Computed values

DFT-r2SCAN gives a neutral W self-interstitial (Wᵢ) in 2H-SSeW (24-atom cell, from the pure elements) (remark: doubtful: it includes the strain energy of another functional's geometry) a formation energy of 4.49 eV.
DFT-PBEsol predicts that the (111) facet of gamma′-Co₃Nb (12.4 Å film) has a density of states N(E) averaged over approximately EF ± 0.2 eV of 1.376 states/eV per atom.
MACE-MPA-0 (machine-learned potential) gives orthorhombic copper diselenide (remark: doubtful: it relaxed to a cell whose proportions differ from the given one's by over 8%) a ΔEf of -0.10 eV atom⁻¹. In experiments on CuSe2 (Pnnm), the formation enthalpy is -43.1 kJ/mol (at 298 K, by calorimetry).
DFT (LDA) predicts that MgAg (space group R-3m) has a unit cell dimension a of 2.981 Å and a length of lattice vector c of 13.54 Å.
optB88-vdW predicts that the (110) facet of cubic rubidium hexafluorosilicate (space group Fm3̄m) (9.1 Å film) has an ionization energy of 8.13 eV.
DFT-r2SCAN gives the (100) facet of orthorhombic calcium manganite (8.0 Å film) (remark: not the ground state) an ionization energy of 6.10 eV.
PET-OMat-S (machine-learned potential) gives Ba2Mg3HfZrCo2 (space group Pm) an average volume per atom of 25.3 Å3/atom.
SevenNet-l3i5 (machine-learned potential) predicts that a neutral vacant O site (VO) (site 2 of 9) in trigonal La₅O₉Y (space group P3m1) (45-atom cell, from the pure elements) has a formation energy of 6.06 eV.
WC gives tetragonal ordered Ba₀.₇₅Ca₀.₂₅FCl (space group I4mm) an enthalpy of mixing ΔH_mix from the P4/nmm end members CaFCl and BaFCl of 24.13 meV per atom.
DFT-r2SCAN predicts that Ag substituting for Si (AgSi) (site 2 of 2) in orthorhombic ordered Sn₀.₂₅Si₀.₇₅O₂ (space group Cmmm) (1 in 6) has a calculated E_gap (HOMO-LUMO) of 0.000 eV.
PET-OMat-S (machine-learned potential) predicts that the (110) facet of cubic Cl₆CsPtRb (space group F4̄3m) (11.0 Å film) has a surface energy of 0.08 J m-2.
revPBE predicts that 8H-silicon carbide has a calculated max. energy gap near EF of 1.786 eV and a calculated E_gap (HOMO-LUMO) of 1.786 eV. Measurements on SiC (P63mc) find a band gap of 2.86 eV (8H, indirect, exciton gap).
DFT-PBEsol gives rhombohedral ordered Si₀.₅Ge₀.₂₅Sn₀.₂₅ (space group R3m) a unit cell dimension a of 4.080 Å, a length of lattice vector c of 20.00 Å, a crystal density of 4.275 g/cc, a ⟨dNN⟩ of 2.422 Å and a minimum interatomic distance excluding H atoms of 2.340 Å.
RPBE predicts that S substituting for As (SAs) in cubic As₄BGa₃ (space group P4̄3m) (1 in 16) has a calculated max. energy gap near EF of 0.455 eV and a calculated E_gap (HOMO-LUMO) of 0.000 eV.
DFT-PBEsol gives the (112̄0) facet of rhombohedral N₄NbTi₂Zr (space group R3m) (4.6 Å film) a surface energy of 2.85 J m-2.
DFT (LDA) gives the (112̄0) facet of rhombohedral ordered Cd₀.₅Hg₀.₅S₀.₅Se₀.₅ (space group R3m) (8.4 Å film) a surface energy of 0.36 J m-2.
r2SCAN+rVV10 predicts that a neutral Cr antisite on the P site (Cr(P)) in triclinic CrP₂Se₈V (space group P1) (36-atom cell) has a mean radial displacement of the defect's first coordination shell (positive outward) of 0.074 Å and a largest host-atom relaxation distance of 0.172 Å.
DFT-PBE gives the (110) facet of cubic MgNi (space group Pm3̄m) (10.6 Å film) a density of states N(E) averaged over approximately EF ± 0.2 eV of 0.514 states/eV per atom.
DFT-PBEsol predicts that a neutral vacant Sn site (VSn) in trigonal ordered Sn₀.₁₂₅Ge₀.₇₅Si₀.₁₂₅ (space group P3m1) (32-atom cell) has a density of states N(E) averaged over approximately EF ± 0.4 eV of 0.231 states/eV per atom.
DFT-PBEsol gives Hf substituting for Zr (site 2 of 2) in ZrTaC2 (space group P-3m1) (1 in 9) a ΔE_sub of -0.13 eV.
DFT (LDA) gives the (110) facet of cubic rubidium bromide (space group Pm3̄m) (22.4 Å film) an E_vac − E_CBM of 1.70 eV.
PET-OMat-S (machine-learned potential) gives the (0001) surface of hcp Ru (space group P63/mmc) (12.9 Å film) a surface energy of 2.46 J m-2.
DFT-PBEsol gives Ta substituting for Nb in C40 NbSi2 (space group P6222) (16.7% Ta) a density of states N(E) averaged over approximately EF ± 0.4 eV of 0.327 states/eV per atom.
rev-vdW-DF2 gives a neutral Se vacancy (site 3 of 3) in W2Se3Te (space group P3m1) (24-atom cell) a mean radial displacement of the defect's first coordination shell (positive outward) of -0.076 Å and a largest host-atom relaxation distance of 0.089 Å.
PET-OMAD-S (machine-learned potential) predicts that the (100) facet of B27 titanium monosilicide (6.5 Å film) has a surface energy of 2.50 J m-2.
rSCAN gives the (100) facet of rutile tin dioxide (11.9 Å film) an ionization energy of 8.52 eV. As measured, SnO2 (P42/mnm) has an ionisation energy of 8.6 eV.
DFT-PBEsol predicts that the (101̄0) facet of trigonal InN₃Sc₂ (space group P3̄m1) (8.4 Å film) has an E_vac − E_CBM of 3.46 eV.
DFT-PBEsol gives hexagonal N₆NbTa₂V₃ (space group P6̄) a density of states N(E) averaged over approximately EF ± 0.4 eV of 0.237 states/eV per atom and an enthalpy of mixing ΔH_mix from the P6̄ end members TaVN₂ and NbVN₂ of -5.013 meV per atom.
DFT (LDA) gives a neutral vacant Re site (VRe) in rhombohedral Ir₂NbReTi₄ (space group R3̄m) (32-atom cell) a density of states N(E) averaged over approximately EF ± 0.4 eV of 0.743 states/eV per atom.
PET-OMat-S (machine-learned potential) gives the (001) facet of C54 titanium disilicide (10.6 Å film) a surface energy of 1.71 J m-2.
DFT-PBEsol gives hexagonal ordered Mg₀.₅Zn₀.₅O (space group P6̄m2) a unit cell dimension a of 3.475 Å and a length of lattice vector c of 4.281 Å.
PBE+rVV10L predicts that a nanosheet of 1T-hafnium diselenide (space group P3̄m1) (1 layer) has an ionization energy of 5.49 eV.